{"formula": "AlInGa2O6", "sg": "P-3m1", "xc": "MACE-MPA-0 (machine-learned potential)", "elastic constant C44 [GPa]": 99.00, "Poisson's ratio (Hill average)": 0.322, "longitudinal speed of sound in a polycrystal [km/s]": 6.892, "transverse speed of sound in a polycrystal [km/s]": 3.535, "elastic Debye temperature [K]": 529.6}
{"formula": "Pt2MgCoO4", "sg": "P2/m", "xc": "MACE-MPA-0 (machine-learned potential)", "remark": "without LO-TO splitting", "highest zone-center phonon frequency [cm-1]": 491}
{"formula": "Sc2SeTe2", "case": "sheet, -1.2% uniaxial strain in its plane, at right angles to a shortest lattice vector", "xc": "DFT-PBE", "remark": "doubtful", "ionization energy [eV]": 5.3}
{"formula": "HgMg4Te5", "sg": "I-4", "xc": "PET-OMat-S (machine-learned potential)", "lowest optical phonon at the zone centre (negative if imaginary) [cm⁻¹]": 35.10}
{"formula": "ZnGeO2", "sg": "Cmc21", "case": "in the unit cell of SnGeO2", "xc": "rev-vdW-DF2", "hole mass (harmonic mean over directions) [m_e]": 2.040}
{"formula": "MnP-type FeAs", "sg": "Pnma", "case": "(100) biaxial strain, ε = +1.5%", "xc": "LAK", "net magnetic moment [μB/atom]": 0.0}
{"formula": "CaCdPF", "sg": "P4/nmm", "xc": "rVV10", "elastic constant C33 [GPa]": 78.64, "elastic constant C44 [GPa]": 17.22, "Poisson's ratio (Hill average)": 0.320, "longitudinal speed of sound in a polycrystal [km/s]": 4.518, "transverse speed of sound in a polycrystal [km/s]": 2.325, "elastic Debye temperature [K]": 291.5}
{"formula": "NaLiNb2O6", "sg": "R3", "case": "(11-20) biaxial strain, ε = +2%", "xc": "DFT-PBEsol", "remark": "doubtful", "hole mass (harmonic mean over directions) [m_e]": 3.388}
{"formula": "CoNiSi", "sg": "F-43m", "case": "in the unit cell of PtNiSi", "xc": "DFT (LDA)", "mean distance to the nearest neighbour [Å]": 2.384, "mean distance from the Co site to its 4 nearest neighbours [Å]": 2.384}
{"formula": "Cs3KRb2Cl3Br3", "sg": "Cmm2", "xc": "DFT-PBE", "mean electron effective mass [m_e]": 0.35}
{"formula": "NaScHf2O6", "sg": "Pmm2", "case": "in the unit cell of NaLuHf2O6", "xc": "DFT-PBEsol", "mean distance to the nearest neighbour [Å]": 2.060, "mean distance from the Sc site to its 4 nearest neighbours [Å]": 2.091}
{"formula": "ZrMoMn2Ru4", "sg": "R-3m", "case": "(0001) biaxial strain, ε = -1.5%", "xc": "DFT-PBEsol", "volume [Å³/atom]": 14}
{"formula": "Co2ZrSi2", "sg": "I4/mmm", "case": "applied [100]–[001] shear of +1.5%", "xc": "DFT-PBEsol", "density of states within about 0.2 eV of the Fermi level [states/eV per atom]": 0.516, "energy relative to the unstrained cell [meV/atom]": 1.139, "shear stress [GPa]": 1.850}
{"formula": "ScGaN2", "sg": "R-3m", "xc": "PET-OMat-S+D3(BJ) (machine-learned potential)", "volume [Å³/atom]": 10}
{"formula": "ZrMoN2", "sg": "P-6m2", "case": "(0001) biaxial strain, ε = +1.5%", "xc": "DFT-PBEsol", "density of states within about 0.2 eV of the Fermi level [states/eV per atom]": 0.266, "mean Fermi velocity [10⁵ m/s]": 2.316, "energy relative to the unstrained cell [meV/atom]": 8.391, "mean in-plane stress, positive in tension [GPa]": 8.548}
{"formula": "TiCrAlC", "sg": "P3m1", "case": "uniaxial [0001] strain of +3%", "xc": "DFT (LDA)", "density of states within about 0.4 eV of the Fermi level [states/eV per atom]": 0.633}
{"formula": "Ti4ZnGeC2", "sg": "P-6m2", "xc": "PET-OMat-S (machine-learned potential)", "formation energy [eV/atom]": -0.7}
{"formula": "GaAlP2", "sg": "P-4m2", "case": "in the unit cell of GaAlAs2", "xc": "SevenNet-l3i5 (machine-learned potential)", "lowest optical phonon at the zone centre (negative if imaginary) [cm⁻¹]": 140.7}
{"formula": "wurtzite SiGe", "xc": "LDA (VWN)", "remark": "doubtful: it includes the strain energy of another functional's geometry", "energy relative to the I-4m2 structure [meV/atom]": -215.9}
{"formula": "SnZrO3", "sg": "R3m", "xc": "DFT-PBEsol", "density [g/cm³]": 5.927, "mean distance to the nearest neighbour [Å]": 2.061, "lattice constant a [Å]": 5.882, "lattice constant c [Å]": 7.237, "mean distance from the O site to its 3 nearest neighbours [Å]": 2.150}
{"formula": "Mn3FeF8", "sg": "P2/m", "xc": "DFT-PBEsol", "density [g/cm³]": 4.103, "mean distance to the nearest neighbour [Å]": 2.048, "lattice constant a [Å]": 4.791, "lattice constant b [Å]": 3.287, "lattice constant c [Å]": 9.578, "β of the conventional cell [°]": 90.04}
{"formula": "VNbSe4", "sg": "P-6m2", "case": "(0001) biaxial strain, ε = +0.8%", "xc": "vdW-DF-cx", "density of states within about 0.2 eV of the Fermi level [states/eV per atom]": 0.596, "spin polarisation near the Fermi level [%]": -11.23, "largest spin moment on one atom [μB]": 0.895}
{"formula": "InGa2N3", "sg": "Cm", "case": "+2% biaxial strain in the (100) plane, other dimensions held", "xc": "PBE0@PBE", "calculated band gap [eV]": 1.9}
{"formula": "NiPt", "sg": "P-6m2", "case": "in the unit cell of NiAg", "xc": "DFT (LDA)", "remark": "doubtful", "mean Fermi velocity [10⁵ m/s]": 2.315}
{"formula": "In2PAs", "sg": "Cm", "xc": "PBE+D3", "formation energy [eV/atom]": -0.2}
{"formula": "NaMnO2", "sg": "P-1", "case": "(001) biaxial strain, ε = -3%", "xc": "DFT-PBEsol", "largest spin moment on one atom [μB]": 3.424, "energy relative to the unstrained cell [meV/atom]": 16.25, "mean in-plane stress, positive in tension [GPa]": -8.118, "expt.": "unstrained NaMnO2 (P-1): ordered moment 2.92 μB (for Mn, neutron powder diffraction)"}
{"formula": "BiSH", "sg": "P4/nmm", "xc": "DFT-PBE", "hole mass (harmonic mean over directions) [m_e]": 0.491}
{"formula": "Ga3As2Sb", "sg": "P3m1", "xc": "PET-OMAD-S (machine-learned potential)", "formation energy [eV/atom]": -0.2}
{"formula": "SnGeSi4N8", "sg": "Pm", "case": "uniaxial [100] strain of -1.2%", "xc": "DFT-PBE", "hole mass (harmonic mean over directions) [m_e]": 1.520, "energy relative to the unstrained cell [meV/atom]": 1.069, "uniaxial stress, positive in tension [GPa]": -2.265}
{"formula": "Si3GeC2", "sg": "Cc", "case": "(001) biaxial strain, ε = +2.4%", "xc": "mBJ", "calculated band gap [eV]": 0.9}
{"formula": "Co3PtNi3", "sg": "R3m", "xc": "DFT-PBEsol", "volume [Å³/atom]": 11}
{"formula": "KCoO2", "sg": "I-4", "case": "(001) biaxial strain, ε = -0.75%", "xc": "PBEsol+U", "net magnetic moment [μB/atom]": 0.0}